Computed values

* wurtzite ZnS (P63mc): PBEsol mean atomic volume 19.2 Å^3/atom [experiment: volume 19.81 Å³/atom (diffraction)]
* LiInO (P4/mmm, no. 123), +4.5% (110) biaxial strain: PET-OMAD-S (machine-learned potential) mean atomic volume 13.7 Å^3/atom
* Cu<sub>2</sub>Te (Imm2, no. 44): SevenNet-l3i5 (machine-learned potential) mean atomic volume 21.6 Å^3/atom
* cubic GaP: PBE+D3 mean atomic volume 20.5 Å^3/atom [experiment: volume 20.24 Å³/atom (diffraction)]
* InB3N4 (P3m1): PET-MAD-S 1.6 (machine-learned potential) mean atomic volume 8.0 Å^3/atom
* Cu2 Nb1 S6 Ta1 (No. 26), +0.8% uniaxial strain along [010]: PET-OMAD-S (machine-learned potential) mean atomic volume 19.0 Å^3/atom
* WMo3Se8 (Pmm2), +1.5% biaxial strain in the (010) plane: optB88-vdW mean atomic volume 21.9 Å^3/atom
* trigonal CoNa2O2F (P-3m1, trigonal): PBE+U mean atomic volume 10.3 Å^3/atom
* CrI<sub>2</sub> (P2<sub>1</sub>, no. 4), +4.5% (010) biaxial strain: PET-OMat-S+D3(BJ) (machine-learned potential) mean atomic volume 33.5 Å^3/atom [experiment: unstrained CrI2 (Cmc21): volume 33.43 Å³/atom (diffraction)]
* BiSbTe<sub>3</sub> (R3m, no. 160): rev-vdW-DF2 mean atomic volume 33.7 Å^3/atom
* NiS (Fm-3m), +3% uniaxial strain along [111]: PBE mean atomic volume 13.4 Å^3/atom [experiment: unstrained NiS (R3m): volume 13.96 Å³/atom (diffraction)]
* Sn<sub>2</sub>NiCu<sub>4</sub>Ag (R3m, no. 160): PET-OMat-S (machine-learned potential) mean atomic volume 15.1 Å^3/atom
* MnCu<sub>3</sub>F<sub>6</sub> (R-3, no. 148): PBE+U mean atomic volume 13.1 Å^3/atom
* Zr<sub>2</sub>LaNaO<sub>6</sub> (Imm2, no. 44): r²SCAN mean atomic volume 13.5 Å^3/atom
* 4H-SiC, P63mc symmetry prior to optimization: PBEsol mean atomic volume 10.3 Å^3/atom [experiment: SiC (R3m): volume 10.33 Å³/atom (diffraction)]
* rock-salt MgSe (Fm-3m), +0.75% uniaxial strain along [110]: PBE mean atomic volume 21.0 Å^3/atom
* Ca<sub>2</sub>SiN<sub>2</sub>Cl<sub>2</sub> (C2/m, no. 12), at 2 gigapascals: r2SCAN+rVV10 mean atomic volume 18.8 Å^3/atom
* Cr<sub>2</sub>SiO<sub>4</sub> (Fddd, no. 70), +1.5% axial strain in the [001] direction: PBE mean atomic volume 11.3 Å^3/atom [experiment: unstrained Cr2SiO4 (Fddd): volume 10.89 Å³/atom (diffraction)]
* Ta<sub>2</sub>ScYO<sub>8</sub> (P2, no. 3), +2% axial strain in the [010] direction: MACE-MPA-0 (machine-learned potential) mean atomic volume 12.7 Å^3/atom
* Pt2HgTe3 (P-3m1), -2% biaxial strain in the (0001) plane: r²SCAN mean atomic volume 25.0 Å^3/atom
* TaZr<sub>2</sub>WSi<sub>4</sub> (Pmmm, no. 47): PBEsol mean atomic volume 16.1 Å^3/atom
* Bi<sub>8</sub>Se<sub>9</sub> (R-3m, no. 166): r2SCAN+D3(BJ) mean atomic volume 29.8 Å^3/atom
* AgCu5Sb2 (Amm2), -1% biaxial strain in the (001) plane: PET-OMat-S (machine-learned potential) mean atomic volume 16.0 Å^3/atom
* Zr<sub>2</sub>CN (R-3m, no. 166), +1.5% (0001) biaxial strain: PET-OMAD-S (machine-learned potential) mean atomic volume 12.5 Å^3/atom
* ZrGe2SiO8 (Cmmm), -0.8% biaxial strain in the (001) plane: PET-MAD-S 1.6+D3(BJ) (machine-learned potential) mean atomic volume 9.6 Å^3/atom
* YAgCs<sub>2</sub>Cl<sub>6</sub> (Fm-3m, no. 225), +1% (001) biaxial strain: LDA mean atomic volume 28.4 Å^3/atom
* α-GaPO4 (P3121), +2% biaxial strain in the (0001) plane: PBE mean atomic volume 14.0 Å^3/atom [experiment: unstrained GaPO4 (P3121): volume 12.60 Å³/atom (173 K, diffraction)]
* ZnCdTe<sub>2</sub> (P3m1, no. 156): PBEsol mean atomic volume 31.8 Å^3/atom
* AlFe<sub>2</sub>Mn (I4/mmm, no. 139), +1.5% (100) biaxial strain: SevenNet-l3i5 (machine-learned potential) mean atomic volume 11.7 Å^3/atom
* HgCdSeTe (P3m1, no. 156): PET-OMAD-S (machine-learned potential) mean atomic volume 31.5 Å^3/atom
* Mn<sub>3</sub>RuSe<sub>8</sub> (R-3, no. 148): PBEsol mean atomic volume 16.5 Å^3/atom
* Tl<sub>3</sub>AsSe<sub>3</sub> (R3m, no. 160), at 1 gigapascals: WC mean atomic volume 26.6 Å^3/atom [experiment: Tl3AsSe3 (R3m) at ambient pressure: volume 28.50 Å³/atom (diffraction)]